First-principles data

crystal; symmetry; case; functional; remark; electron affinity χ [eV]; measured
Rb2Ni3S4; Fmmm; (110) surface, 5.0 Å film; r2SCAN; -; 2.90; -
LiRhSe2; P-3m1; (10-10) surface, 13.0 Å film; MS2; -; 4.96; -
BPSe4(100); I-4; 5.6 Å film; HSE06; -; 4.03; -
ZnNaAsO4(100); I-4; 12.8 Å film; PBEsol; -; 4.39; -
GeTe2; -; (001) film, about 12 Å thick; PBEsol; -; 4.88; -
PdRb2F6(111); Fm-3m; 19.8 Å film; BEEF-vdW; -; 4.85; -
Ge2Si3; C2/c; (110) surface, 14.0 Å film, hydrogen-capped; LDA; -; 3.82; -
CdCa2O3(001); Immm; 20.0 Å film; r2SCAN+D3(BJ); -; 1.54; -
ordered Zr0.5Ti0.5O2(100); P-42_1m; 7.1 Å film; LDA; -; 5.20; -
ThCrS3; Pnma; (100) surface, 3.5 Å film; PBEsol; not the ground state; 4.32; -
SnRbCl3(100); P2_1/m; 5.5 Å film; r2SCAN; -; 2.83; -
CuBaPS4(100); I-4; 16.9 Å film; HSE06; -; 2.38; -
HgTl2Br4(001); C2/m; 22.2 Å film; PBEsol; -; 3.87; -
HfZrS2Se2; Pm; sheet, 1 layer; r2SCAN+D3(BJ); doubtful; 5.04; -
AuCa2O2Br(11-20); R-3m; 9.4 Å film; r2SCAN; -; 1.75; -
CoLaC2(010); Cc; 5.4 Å film; PBEsol; -; 2.82; -
BiNaK2(10-10); P6_3/mmc; 9.8 Å film; HISS; -; 2.33; -
AsSBr; P2_1/m; isolated sheet, 1 layer; HSE06+D3; -; 4.49; -
AuCsS(100); Cmcm; 10.4 Å film; HISS; doubtful: the k-mesh, or the interpolation on it, may be too coarse; 1.71; -
MgCN2(10-10); R-3m; 4.7 Å film; r2SCAN; -; 3.44; -
Sn3CdTe4(110); P4/mmm; 6.2 Å film; HSE06; doubtful; 3.94; -
BaTeO4(001); P2_1/c; 13.5 Å film; sX-LDA; -; 2.62; -
GaZnNO(010); Pmc2_1; 11.2 Å film; LAK; -; 4.40; -
WZnSr2O6(100); I4/m; 5.5 Å film; r2SCAN; -; 1.72; -
pyrite-type PbO2; Pa-3; (110) surface, 7.6 Å film; LDA; -; 7.13; -
BaSO4; Pnma; (100) surface, 4.4 Å film; optB88-vdW; -; 0.89; -
AgBS2; -; (100)-oriented slab, about 13 Å thick (on the ordered crystal's own axes); r2SCAN; -; 4.22; -
MoBaO4(001); P2_1/m; 7.5 Å film; r2SCAN; -; 1.48; -
TiGeTe4; Cmc2_1; isolated sheet, 1 layer; rVV10; -; 4.33; -
rock-salt KBr; Fm-3m; (001) surface, 16.4 Å film; HSE06; -; 1.31; KBr (Fm-3m): electron affinity 0.9 eV (published photoelectric threshold minus luminescence-excitation gap)
Sn2PbTe3(010); Immm; 15.9 Å film; rev-vdW-DF2; -; 3.99; -
o-HfO2(110); Pca2_1; 7.2 Å film; HISS; -; 1.40; HfO2 (phase not stated): electron affinity 2.7 eV